hybrid DFT (HSE06) predicts that rock-salt lead monotelluride (Fm-3m, #225) (+3.6% uniaxial strain parallel to [111]) has a volume of 35 Å³ per atom. In the lab, unstrained PbTe (Fm-3m) shows a volume of 33.90 Å³/atom (diffraction).

DFT (PBEsol) gives RbH2SI (Pmma, #51) a mean electron mass of 0.39 electron masses.

DFT (PBEsol) gives SiGe (P3m1, #156) (1.5 GPa) a lowest optical phonon at the zone centre (negative if imaginary) of 56.37 cm⁻¹.

DFT (r2SCAN) gives La2Pd2SiAs (P-6m2) (at 2 GPa) a lowest optical phonon at the zone centre (negative if imaginary) of 49.40 cm⁻¹.

HISS predicts that ScNb2Mg (P4/mmm, #123) has a mean Fermi velocity of 3.801 10⁵ m/s.

PET-MAD-S 1.6 (machine-learned potential) predicts that Cd3Te2Cl2 (I213) has a longitudinal speed of sound in a polycrystal of 2.101 km/s, a transverse speed of sound in a polycrystal of 1.149 km/s and an elastic Debye temperature of 123.1 K.

WC predicts that SrGeN2 (I-42d, #122) has a volume of 14 Å³ per atom.

HSE12s gives Li3SbTe4 (I-42m, #121) a calculated smallest direct gap of 1.681 eV.

DFT (PBEsol) predicts that NbAgCoNi3 (R3m, #160) has a longitudinal speed of sound in a polycrystal of 6.119 km/s, a transverse speed of sound in a polycrystal of 3.297 km/s and an elastic Debye temperature of 475.8 K.

DFT (r2SCAN) gives lithium hexafluorophosphate (Fm-3m, #225) a calculated smallest direct gap of 8.859 eV.

hybrid DFT (HSE06) gives Ti2Sn (I4/mmm, #139) a lowest optical phonon at the zone centre (negative if imaginary) of 192.5 cm⁻¹.

HSEsol gives Ca2V2O7 (P-1) (-1% biaxial strain in the (001) plane) a calculated smallest direct gap of 4.602 eV. In the lab, unstrained Ca2V2O7 (P-1) shows a band gap of 2.67 eV (powder, UV-visible absorption edge).

hybrid DFT (HSE06) predicts that NaLuO2 (I4_1/amd, #141) (cell parameters taken from NaYO2) has a calculated band gap of 5.4 eV.

DFT-LDA predicts that MgAuO2 (C2/m, #12) (remark: doubtful: it includes the strain energy of another functional's geometry) has an energy of formation of -1.5 eV per atom.

rev-vdW-DF2 predicts that 2H-tungsten(IV) sulfide (P6_3/mmc, #194) (-3% uniaxial strain parallel to [1-100]) has an energy relative to the unstrained cell of 12.55 meV/atom and a uniaxial stress, positive in tension of -7.451 GPa.

DFT (r2SCAN) gives Mg2ZnSi (Amm2) a volume of 19 Å³ per atom.